First-principles data

Task: estimate the DFT-HSE06 result for tetragonal Ti$_{2}$N$_{2}$O (space group I4/mmm).
Answer: calculated min. direct gap 2.128 eV

Q: What does r²SCAN+rVV10 give for tetragonal KAlSe$_{2}$ (space group I$\bar{4}$2d)?
A: The cell volume per atom is 28.0 Å³ per atom.

Task: estimate the PBEsol+D3(BJ) result for tetragonal AgInTe$_{2}$ (space group I$\bar{4}$2d).
Answer: cell volume per atom 31.8 Å³ per atom
When it is measured, the volume is 33.02 Å³/atom (diffraction).

Q: What does sX-LDA give for hexagonal LiSrP (space group P$\bar{6}$m2) (remark: without LO-TO splitting)?
A: The ω$_{max}$(Γ) is 440 1/cm.

Q: What does N12 give for trigonal B$_{2}$NP (space group P3m1)?
A: The elastic stiffness c13 is 58.81 GPa, the elastic stiffness c33 is 679.8 GPa, the elastic stiffness c44 is 177.8 GPa, the Hill-averaged Poisson ratio is 0.168, the Vickers hardness H$_{V}$ from an empirical formula is 28.89 GPa and the longitudinal sound velocity v$_{l}$ (polycrystalline) is 12.12 km s⁻¹.

Q: What does DFT (LDA) give for trigonal CuAsTe (space group P$\bar{3}$m1)?
A: The formation energy is 0.06 eV/atom.

Task: estimate the M06 result for orthorhombic Ga$_{2}$SSe$_{2}$ (space group Imm2) (+2% biaxial strain in the (001) plane).
Answer: calculated min. direct gap 2.953 eV

Task: estimate the DFT-r2SCAN result for trigonal Mg$_{3}$SSe$_{2}$ (space group P3m1).
Answer: formation energy -1.53 eV/atom

Q: What does PET-OMAD-S (machine-learned potential) give for La3GeS2 (space group Immm)?
A: The cell volume per atom is 26.5 Å³ per atom.

Q: What does DFT-r2SCAN give for tetragonal ordered Mg$_{0.5}$Zn$_{0.5}$Te (space group I$\bar{4}$2d) (+1% biaxial strain in the (110) plane, other dimensions held)?
A: The lowest q = 0 optical phonon frequency ν$_{opt}$ (minus sign if imaginary) is 59.11 1/cm.

Task: estimate the r²SCAN+D3(BJ) result for CuAu-ordered Ga$_{0.5}$Al$_{0.5}$N (space group P$\bar{4}$m2) (at 5 GPa).
Answer: cell volume per atom 10.6 Å³ per atom

Task: estimate the SevenNet-l3i5+D3(BJ) (machine-learned potential) result for trigonal Na$_{6}$OS$_{2}$ (space group P$\bar{3}$m1).
Answer: G$_{VRH}$ 23.42 GPa, Young's modulus (Voigt–Reuss–Hill average) 57.81 GPa, elastic stiffness c11 62.45 GPa, elastic stiffness c12 16.43 GPa, elastic stiffness c13 25.63 GPa and elastic stiffness c33 67.58 GPa